Simulation summary

When SrCu5 intermetallic (F-43m) is calculated with r2SCAN+SOC, the volume is 15.3 Å³/atom. In the lab, SrCu5 (P6/mmm) shows a volume of 16.21 Å³/atom (diffraction).

When Ca2Pd2Li (Immm) is calculated with MACE-MPA-0 (machine-learned potential), the lowest optical phonon at the zone centre (negative if imaginary) is 87.35 cm⁻¹.